DFT results

We ran r²SCAN on WCrGe [I4/mmm, no. 139] and found that its bulk elastic modulus is 168 GPa. When Ba2SrAgAsTe2 [P63/mmc] is calculated with r²SCAN+rVV10, the bulk elastic modulus is 41 GPa. We ran PBEsol on Rb3Zr2I7 [C2/c] and found that its bulk elastic modulus is 13 GPa. When InSe [C2/m] is calculated with r²SCAN+rVV10, the bulk elastic modulus is 26 GPa. Measurements on InSe (3-layer polytype, R3m) find a bulk modulus of 35 GPa (ultrasonic measurement). We ran r²SCAN+D4 on Bi3SbTe6 [R-3m, no. 166] and found that its bulk elastic modulus is 27 GPa. We ran r²SCAN on LiRh3Ga2 [Cmmm, no. 65] and found that its bulk elastic modulus is 173 GPa. We ran r²SCAN+rVV10 on Tl4HfS4 [P21/c, no. 14] and found that its bulk elastic modulus is 23 GPa. We ran r²SCAN+U+rVV10 on Co2(SeO3)(TeO3) [R3] and found that its bulk elastic modulus is 45 GPa.